Calculated properties

| crystal | space group | system | functional | remark | result | lab value |
|---|---|---|---|---|---|---|
| HgPtCl$_{6}$ | #12 | - | MACE-MPA-0+D3(BJ) (machine-learned potential) | - | volume 25.0 Å³ per atom | - |
| Ba$_{2}$YTaO$_{6}$ | #12 | - | MACE-MPA-0 (machine-learned potential) | - | volume 15.6 Å³ per atom | - |
| Bi$_{4}$S$_{4}$Br$_{2}$ICl | #42 | - | r2SCAN+D3(BJ) | - | volume 31.5 Å³ per atom | - |
| Rh$_{3}$Sb | #194 | - | SevenNet-0 (machine-learned potential) | - | ΔE$_{f}$ -0.22 eV/atom | - |
| ZrTaAlC | #186 | - | GGA-PBEsol | - | mean density of states in a window of roughly ±0.2 eV centred on E$_{F}$ 0.324 states/eV per atom; G$_{VRH}$ 115.6 GPa; E$_{Hill}$ 282.1 GPa; elastic stiffness c11 323.1 GPa; elastic stiffness c12 88.37 GPa; elastic stiffness c13 103.4 GPa | - |
| Ta$_{7}$Pt | #139 | -1.5% uniaxial strain along [100] | WC | - | mean density of states in a window of roughly ±0.2 eV centred on E$_{F}$ 0.706 states/eV per atom | - |
| HfTiZr$_{6}$Pd$_{4}$ | #107 | - | r²SCAN | - | mass density 8.537 g cm⁻³; mean NN distance 2.862 Å; unit cell dimension a 4.658 Å; cell parameter along the c axis 21.50 Å; mean interatomic distance between hafnium and its 14 nearest neighbouring atoms 3.108 Å; mean interatomic distance between titanium and its 14 nearest neighbouring atoms 3.106 Å | - |
| CuSb$_{2}$ | #58 | - | MS-B86bl | - | mean density of states in a window of roughly ±0.4 eV centred on E$_{F}$ 0.456 states/eV per atom | - |
| CsTiO$_{6}$Cl | #149 | - | HSE | - | theoretical energy gap 2.84 eV | - |
| BaIr$_{2}$Ru | #160 | - | GGA-PBEsol | - | lowest zone-center optical phonon frequency (negative if imaginary) 44.21 cm^-1 | - |
| TaIrCoNi | I-4m2 | - | GGA-PBEsol | - | elastic stiffness c12 221.0 GPa; elastic stiffness c13 233.7 GPa; elastic stiffness c33 371.8 GPa; elastic stiffness c44 138.6 GPa; largest local magnetic moment (spin contribution) 0.640 μB; ν$_{H}$ 0.325 | - |
| ZrAgGa2 | P4/mmm | +3% biaxial strain in the (001) plane | HSE | - | volume 18.1 Å³ per atom | - |
| MnGaSn | I4mm | - | MACE-MPA-0 (machine-learned potential) | not the ground state; doubtful: it relaxed to a cell whose proportions differ from the given one's by over 8%; without LO-TO splitting | highest Γ-point phonon frequency 146 cm^-1 | - |
| YTiCu2 | P4/mmm | on the lattice of YTiRu2 | r²SCAN | - | mean NN distance 2.714 Å; mean bond length between the Cu site and its 13 nearest neighbours 2.915 Å | - |
| BaMgSe2 | Cm | - | GGA-PBEsol | - | average electronic part of the relative permittivity 6.557; orientationally averaged refractive index in the long-wavelength limit 2.561 | - |
| IrPtCuAl | #216 | - | MACE-MPA-0 (machine-learned potential) | - | volume 13.7 Å³ per atom | - |
| Zn$_{5}$S$_{4}$Te | #156 | -2% uniaxial strain along [1-100] | HSE | - | unit cell dimension a 3.885 Å; cell parameter along the c axis 32.39 Å; mass density 4.508 g cm⁻³; mean NN distance 2.371 Å; shortest bond length from Te to its first coordination sphere 2.545 Å; longest Te bond length in the first coordination shell 2.650 Å | - |
| Nb2V2C3 | R3m | - | r²SCAN | - | unit cell dimension a 3.058 Å; cell parameter along the c axis 28.95 Å; mass density 6.880 g cm⁻³; mean NN distance 2.110 Å | - |
| B1 YN | - | +3% uniaxial strain along [001] | r²SCAN | - | volume 14.9 Å³ per atom | unstrained YN (Fm-3m): volume 14.65 Å³/atom (diffraction) |
| Na$_{2}$LaBiTe$_{3}$S | #6 | - | DD-r2SCANH | - | theoretical energy gap 2.43 eV | - |
| Au$_{4}$Ca$_{4}$BiSb$_{3}$ | #215 | - | vdW-DF-cx | - | volume 26.2 Å³ per atom | - |
| BaSe$_{3}$ | #113 | +2.4% uniaxial strain along [100] | r²SCAN | - | strain-induced change in total energy 1.741 meV/atom; uniaxial stress (tension positive) 0.786 GPa | - |
| ScZr2Si | I-4m2 | - | r²SCAN | - | lowest zone-center optical phonon frequency (negative if imaginary) 117.4 cm^-1 | - |
| HfSi$_{2}$ | #63 | on the lattice of NbSi2 | DFT-LDA | - | theoretical energy gap 0.00 eV | unstrained HfSi2 (Cmcm): band gap 0 eV (metallic, no gap) |
| In$_{3}$Ga$_{2}$P$_{3}$As$_{2}$ | #44 | +1% biaxial strain in the (001) plane | HSE | - | volume 24.8 Å³ per atom | - |
| MgLa$_{2}$Ga$_{3}$ | #123 | - | HSE | - | incompressibility 54 GPa | - |
| K$_{2}$ThAu$_{2}$Te$_{4}$ | #12 | - | PET-MAD-S 1.6 (machine-learned potential) | - | volume 35.4 Å³ per atom | - |
| In$_{3}$Se$_{2}$S$_{2}$ | #12 | -3% biaxial strain in the (001) plane | HSE | - | mean density of states in a window of roughly ±0.2 eV centred on E$_{F}$ 0.175 states/eV per atom; strain-induced change in total energy 14.42 meV/atom; avg. in-plane stress (+ = tension) -3.276 GPa | - |
| HfFe$_{4}$Pd | #216 | - | MACE-MPA-0 (machine-learned potential) | without LO-TO splitting | highest Γ-point phonon frequency 247 cm^-1 | - |
| BaCoIrAs$_{2}$ | #22 | - | PET-OMat-S (machine-learned potential) | - | volume 21.0 Å³ per atom | - |
| Al5N4P | I-4m2 | - | DFT-LDA | - | mean density of states in a window of roughly ±0.2 eV centred on E$_{F}$ 0.087 states/eV per atom | - |
| HgBe4S2Te3 | R3m | - | HISS | - | theoretical energy gap 0.79 eV | - |